First-principles data

## beta-Li3N [P63/mmc]
DFT (r2SCAN) results
computed band gap: 1.7 eV
measured: Li3N (P6/mmm): band gap 2.2 eV (300 K)

## NbSiC2 [R3m]
DFT-PBEsol results
single-crystal elastic constant C13: 111.3 GPa
single-crystal elastic constant C33: 386.1 GPa
single-crystal elastic constant C44: 37.13 GPa
direction-averaged Drude plasma frequency: 3.818 eV
intraband plasma energy for polarisation parallel to the basal plane: 3.823 eV
bare c-axis plasma frequency ω<sub>p</sub>,c: 3.808 eV

## cubic BAs, biaxially strained by -1.5% in the (001) plane
DFT (r2SCAN) results
CBM effective mass: 0.28 m_e

## rutile HfO2 [P42/mnm]
PET-MAD-S 1.6+D3(BJ) (machine-learned potential) results
average lattice thermal conductivity at 300 K: 24.44 W m⁻¹ K⁻¹
in-plane (⊥ c) lattice thermal conductivity at 300 K: 21.00 W m⁻¹ K⁻¹
lattice thermal conductivity in the c direction at 300 K: 31.34 W m⁻¹ K⁻¹
average lattice thermal conductivity of the isotopically pure crystal at 300 K: 24.59 W m⁻¹ K⁻¹
measured: HfO2 (monoclinic, P21/c): thermal conductivity 1.14 W/(m K), thermal conductivity 1.67 W/(m K) (311 K); HfO2 (phase not stated): thermal conductivity 1.14 W/(m K) (298 to 698 K)

## NbMoN2 [Imm2], on the lattice of WMoN2
DFT-PBEsol results
mean density of states in a window of roughly ±0.2 eV centred on E<sub>F</sub>: 0.343 states/eV per atom
mean magnitude of the group velocity on the Fermi surface: 5.355 10⁵ m/s
direction-averaged Drude plasma frequency: 5.232 eV
(ρλ)_avg over directions: 10.29 10⁻¹⁶ Ω m²

## TaWSi [P3m1], in the TaNbSi lattice
DFT-PBEsol results
in-plane ρ<sub>0</sub> × λ (⊥ c): 10.46 10⁻¹⁶ Ω m²
c-axis resistivity–mean free path product: 9.276 10⁻¹⁶ Ω m²

## HfZrNi<sub>2</sub>Sn<sub>2</sub> [P-4m2]
PET-OMAD-S (machine-learned potential) results
bulk modulus K: 126 GPa

## BaPbSe<sub>2</sub> [P4/mmm]
DFT (LDA) results
V/N: 31 Å³/atom

## rock-salt PbSe [Fm-3m], [001] axis strained uniaxially by -2%
GW (G0W0 from PBE) results
computed minimum direct band gap: 0.523 eV
measured: unstrained PbSe (rocksalt, Fm-3m): smallest direct gap 0.29 eV (300 K)

## hexagonal PdTe, +1.5% equibiaxial strain in (0001), other strain components zero
DFT (r2SCAN) results
mean density of states in a window of roughly ±0.2 eV centred on E<sub>F</sub>: 0.504 states/eV per atom
mean magnitude of the group velocity on the Fermi surface: 5.856 10⁵ m/s
direction-averaged Drude plasma frequency: 5.573 eV
intraband plasma energy for polarisation parallel to the basal plane: 5.069 eV
bare c-axis plasma frequency ω<sub>p</sub>,c: 6.465 eV
(ρλ)_avg over directions: 10.36 10⁻¹⁶ Ω m²

## ZrScN<sub>2</sub> [Pmmn], periodic 2/2 multilayer
DFT-PBEsol results
ρ<sub>calc</sub>: 5.954 g/cc
average distance from each atom to its closest neighbor: 2.244 Å
unit cell dimension a: 3.187 Å
lattice constant b: 4.510 Å
unit cell dimension c: 6.373 Å
mean interatomic distance between zirconium and its 6 nearest neighbouring atoms: 2.259 Å

## sphalerite ZnTe
DFT-PBEsol results
bulk modulus K: 51 GPa
measured: bulk modulus 51 GPa

## defect chalcopyrite ZnGa<sub>2</sub>S<sub>4</sub> [I-4]
BLYP+D3(BJ) results
directionally averaged hole effective mass (harmonic mean): 0.455 m_e

## ordered In<sub>0.5</sub>Ga<sub>0.5</sub>N [P3m1]
PET-OMat-S (machine-learned potential) results
V/N: 14 Å³/atom

## rock-salt TiC [Fm-3m]
AM05 results
mean density of states in a window of roughly ±0.2 eV centred on E<sub>F</sub>: 0.152 states/eV per atom
mean magnitude of the group velocity on the Fermi surface: 5.548 10⁵ m/s
direction-averaged Drude plasma frequency: 3.594 eV
(ρλ)_avg over directions: 23.54 10⁻¹⁶ Ω m²

## 2H-SiC
PBE+D3(BJ) results
computed band gap: 2.3 eV
measured: band gap 3.33 eV (2H)

## HfRuN [P3m1]
DFT-PBEsol results
single-crystal elastic constant C13: 154.4 GPa
single-crystal elastic constant C33: 375.3 GPa
single-crystal elastic constant C44: 58.40 GPa
direction-averaged Drude plasma frequency: 4.566 eV
intraband plasma energy for polarisation parallel to the basal plane: 3.914 eV
bare c-axis plasma frequency ω<sub>p</sub>,c: 5.650 eV

## Zr4C3N [Pm-3m]
PET-OMAD-S (machine-learned potential) results
isotropic shear modulus μ (Hill approximation): 153.7 GPa
Hill Young's modulus E<sub>H</sub>: 374.4 GPa
frequency of the highest optical mode at Γ in the computed cell: 542.4 cm⁻¹
mixing energy relative to ZrC and ZrN in the Fm-3m structure: -52.70 meV atom⁻¹
Poisson's ratio from the Hill-averaged bulk and shear moduli: 0.218
longitudinal sound speed in the polycrystalline material: 7.853 km/s

## SnSi<sub>5</sub> [I-4m2]
GFN1-xTB (tight binding) results
lowest zone-center optical phonon frequency (negative if imaginary): 66.74 cm⁻¹

## zinc-blende HgSe [F-43m], at p = 2 GPa
DFT-PBEsol results
longitudinal sound speed in the polycrystalline material: 3.079 km/s
transverse elastic wave velocity in the polycrystal: 1.249 km/s
Debye temperature (elastic): 138.6 K
measured: HgSe (F-43m) at ambient pressure: Debye temperature 151 K (from elastic constants, 10 MHz pulse-echo elastic constants)

## Ti2HfCN2 [P3m1]
PET-OMat-S (machine-learned potential) results
V/N: 11 Å³/atom

## B<sub>2</sub>NP [P3m1]
RPBE results
CBM effective mass: 0.43 m_e

## Hf<sub>2</sub>TaC<sub>2</sub>N [P3m1]
DFT-PBE results
V/N: 12 Å³/atom

## wurtzite InSb, Cmc21 symmetry before relaxation
DFT-PBEsol results
remark: without LO-TO splitting
highest optical phonon frequency at Γ: 175 cm⁻¹
measured: InSb (F-43m): highest zone-centre phonon 179.5 cm⁻¹ (300 K, THz-TDS and far-FTIR reflectivity)